Simulation summary

BaPt2Sn2 [I4/mmm] / SevenNet-l3i5 (machine-learned potential) (remark: without LO-TO splitting) / ω_max(Γ) 166 1/cm
TiZr2 [I4/mmm] / r2SCAN+SOC / mean density of states in a window of roughly ±0.2 eV centred on EF 1.296 states/eV per atom / mean Fermi velocity ⟨vF⟩ 2.779 10⁵ m/s
monoclinic Rb2KInBr4 [No. 10] / r2SCAN meta-GGA (remark: without LO-TO splitting) / ω_max(Γ) 119 1/cm
ScCu4Cd [F-43m] / r2SCAN meta-GGA (remark: without LO-TO splitting) / ω_max(Γ) 304 1/cm
LaAlSeS [Pm], -0.8% biaxial strain in the (001) plane / DFT (PBEsol) / lowest Γ-point phonon frequency excluding acoustic modes (imaginary reported as negative) 114.9 1/cm
tetragonal KCoO2 [No. 129] / HSE06 hybrid DFT (remark: not the ground state) / V/N 14.5 Å³ per atom [experiment: volume = 14.36 Å³/atom (diffraction)]
tetragonal CsK4CuO2Se [No. 123], +0.75% axial strain in the [001] direction / r2SCAN meta-GGA / V/N 29.2 Å³ per atom
YNi [Pm-3m] / WC / theoretical energy band gap 0.00 eV
tetragonal YCuGa2Al4 [No. 123] / SCAN+rVV10 / formation energy per atom -0.40 eV atom⁻¹
RhGaS [Pmn21], +1% uniaxial strain along [010] / HSE06 hybrid DFT / V/N 16.1 Å³ per atom
trigonal ordered In0.25Al0.75P0.5Sb0.5 [No. 156] / PET-OMat-S (machine-learned potential) / formation energy per atom -0.23 eV atom⁻¹
orthorhombic ordered CsZnAs0.75P0.25 [No. 44] / MACE-MPA-0 (machine-learned potential) / formation energy per atom -0.43 eV atom⁻¹
Ti4GaO2S [P-6m2] / r2SCAN meta-GGA (remark: doubtful) / phonon contribution to the basal-plane electrical resistivity at room temperature 159.9 μΩ-cm / c-axis ρe-ph at room temperature 156.7 μΩ-cm / electron-phonon coupling strength λ 1.105 / electronic MFP λe (T = 300 K) 1.439 nm
monoclinic Ni2Pt2Al [No. 12] / r2SCAN meta-GGA / Debye characteristic temperature from elastic data 319.6 K
tetragonal RbBe4As3 [No. 123] / r2SCAN0 / theoretical energy band gap 1.98 eV
ScAgGa [P-6m2] / MACE-MPA-0 (machine-learned potential) / lowest Γ-point phonon frequency excluding acoustic modes (imaginary reported as negative) 67.42 1/cm